PBEsol run on RhPdBi4 [P4/mmm], (101) face, thickness t = 15.4 Å finished: WF = 4.20 eV
r2SCAN run on Hf2ZrNbN4 [R-3m], (11-20) surface, 7.9 Å film finished: surface energy σ = 2.76 J m⁻²
HSE12 run on Rb3HCl2 [P-3m1], (10-10) surface, 11.7 Å film finished: EA = 0.81 eV
vdW-DF run on Co2NiTe6 [P-31m], sheet, 2 layers finished: WF = 4.74 eV
HSE06 run on Ca2Pd4Ge3Si [P-4m2], point defect Ge_Ca^{×}, pure-element reservoirs, 30-atom supercell (remark: doubtful: it includes the strain energy of another functional's geometry) finished: defect formation enthalpy ΔH_f = 3.27 eV
HSE12+SOC run on MgYAuAg [F-43m], (110) face, thickness t = 4.9 Å finished: WF = 3.27 eV
PBEsol run on Ag3LaGa2O6 [C2/m] finished: G_H = 37.95 GPa, Young's modulus (Voigt–Reuss–Hill average) = 103.3 GPa, highest phonon frequency at q = 0 for the cell used in the calculation = 640.9 cm-1, Poisson's ratio (Voigt–Reuss–Hill average) = 0.361, aggregate compressional wave velocity V_P = 4.992 km/s, aggregate shear-wave velocity V_S = 2.328 km/s
r2SCAN run on SmCuPb [Cmc2_1] finished: mean density of states in a window of roughly ±0.4 eV centred on E_F = 1.081 states/eV per atom, spin polarisation near the Fermi level = 51.53 %, maximum site-projected spin moment = 5.259 μB
HSE06 run on Nb2W [I4/mmm] (remark: doubtful: it includes the strain energy of another functional's geometry) finished: E_form = -0.03 eV/atom
PBEsol run on V3Mo3Si2 [R32], (10-10) surface, 7.8 Å film finished: mean density of states in a window of roughly ±0.2 eV centred on E_F = 0.945 states/eV per atom
r2SCAN+SOC run on TaMn [Pm-3m] finished: computed band gap = 0.00 eV
HSEsol run on In3Al2N4As [R3m], (11-20) face, thickness t = 3.5 Å finished: computed E_g (direct) = 2.518 eV
r2SCAN run on HfTa2NbC4 [R3m] finished: E_form = -0.85 eV/atom
TASK run on NaSnF2Br [P2_1/m] (remark: doubtful) finished: CBM effective mass = 0.88 m_0
PBEsol run on LaZn2In, (001) thin film, ≈8-Å-thick layer, indices in the ordered crystal's lattice basis finished: mean density of states in a window of roughly ±0.2 eV centred on E_F = 0.679 states/eV per atom
MVS run on half-Heusler VRuSb, (110) face, thickness t = 10.6 Å finished: EA = 4.34 eV
rVV10 run on Ta3MoS6Se2 [Imm2], neutral Ta vacancy (next to 4 S and 2 Se), 24-atom cell, from the pure elements finished: defect formation enthalpy ΔH_f = 5.43 eV
SOGGA11-X run on SrAsP2 [P-1] finished: computed band gap = 2.72 eV
PBEsol run on GdBiO4 [P21/c] (remark: doubtful) finished: directional harmonic mean hole mass ⟨1/m_h*⟩⁻¹ = 3.211 m_0
optB88-vdW run on Pb2SSe [I4_1/amd], (110) face, thickness t = 4.2 Å (remark: doubtful: it includes the strain energy of another functional's geometry) finished: surface energy σ = 0.39 J m⁻²
PBEsol run on Co2PdNi4 [R3m], (11-20) face, thickness t = 5.0 Å finished: computed band gap = 0.00 eV
PBEsol run on GaBSb2 [R3m], neutral Ga-on-B antisite, 28-atom cell, from the pure elements finished: defect formation enthalpy ΔH_f = -1.57 eV
HSE06 run on Ca4IrO6 [R-3c], point defect In_Ir, 1 out of 4 (remark: doubtful: it includes the strain energy of another functional's geometry) finished: substitution energy = -0.58 eV
SG4 run on CaZnAs [C2/m], (110) surface, 11.6 Å film finished: ionisation energy = 3.02 eV
LDA run on ScTi2VO6 [R3] finished: mean density of states in a window of roughly ±0.4 eV centred on E_F = 0.459 states/eV per atom, spin polarisation near the Fermi level = -16.01 %, maximum site-projected spin moment = 2.223 μB
PBEsol run on Mg2PN3 [Cmc2_1], point defect Pd_Mg, 1 out of 12 (remark: doubtful) finished: computed maximum gap around the Fermi energy = 1.669 eV [measured: undoped Mg2PN3 (Cmc21): band gap = 5.3 eV (powder, N K-edge X-ray emission and absorption spectroscopy)]
HISS run on In4GaPSb4 [Cm], (010) face, thickness t = 4.5 Å (remark: doubtful: it includes the strain energy of another functional's geometry) finished: surface energy σ = 0.43 J m⁻²
optB88-vdW run on TiPtCuAl [F-43m], (110) surface, 6.5 Å film (remark: doubtful: it includes the strain energy of another functional's geometry) finished: surface energy σ = 1.76 J m⁻²
r2SCAN run on Sc6MoAs2 [P-62m] finished: mean atomic volume = 20.6 A^3/atom
LAK run on SnGe10Si [Cm], point defect Si_i^{×}, pure-element reservoirs, 36-atom supercell (remark: doubtful: it includes the strain energy of another functional's geometry) finished: defect formation enthalpy ΔH_f = 4.27 eV
r2SCAN run on CaLa4Au5, (110) film, about 10 Å thick ({110} on the underlying cubic axes), with Y for the outermost Ca finished: computed band gap = 0.00 eV
r2SCAN run on CrRhAs [P31m] (remark: not the ground state) finished: a = 6.476 Å, lattice constant c = 3.722 Å